| formula | symmetry | theory | result | experiment |
|---|---|---|---|---|
| LaSn$_{2}$ | Cmmm, #65 | r2SCAN | phonon-limited resistivity at 300 K along the most conductive direction (r2SCAN) 28.52 μΩ-cm; ρ$_{max}$/ρ$_{min}$ over crystal directions in r2SCAN 1.98; ρ$_{ph}$(77 K) from Ziman's formula with r2SCAN 8.17 μΩ-cm; temperature coefficient of resistivity (TCR) due to electron-phonon scattering at 300 K, calculated with r2SCAN 0.342 % per K; r2SCAN Drude scattering time τ at 300 K 7.5 fs; r2SCAN plasma frequency 4.15 eV | - |
| Sc$_{2}$Zr$_{4}$TiIr$_{3}$ | P4/mbm, #127 | r2SCAN | magnetization M 0.00 Bohr magnetons per atom | - |
| La$_{2}$ThBe$_{3}$Si$_{3}$ | P6$_{3}$/mmc, #194 | r2SCAN+rVV10 | formation energy per atom -0.64 eV per atom | - |
| RbGeH3 | R3m | r2SCAN | magnetization M 0.00 Bohr magnetons per atom | - |
| KLaTi$_{2}$O$_{6}$ | Amm2, #38 | r2SCAN | magnetization M 0.00 Bohr magnetons per atom | - |
| NaBiS$_{2}$ | Fd-3m, #227 | G0W0 with spin-orbit coupling | calculated band-gap energy 1.91 eV | NaBiS2 (alloy, Fm-3m): band gap 1.4 eV (nanostructure, optical absorption) |
| LiInI | I4/mmm, #139 | r2SCAN | density 4.63 g cm⁻³; energy relative to competing phases 98 meV per atom; crystal binding energy relative to isolated atoms 2.57 eV per atom; total density of states (TDOS) at E$_{F}$ 0.14 per eV per atom | - |
| LaSe2 | P21/c | r2SCAN+rVV10 | four-phonon scattering fraction for heat-carrying modes at 300 K from the Boltzmann transport equation with r2SCAN 6 %; highest principal lattice thermal conductivity (LTC) at 300 K from an r2SCAN phonon BTE calculation 2.71 W/(m·K) | - |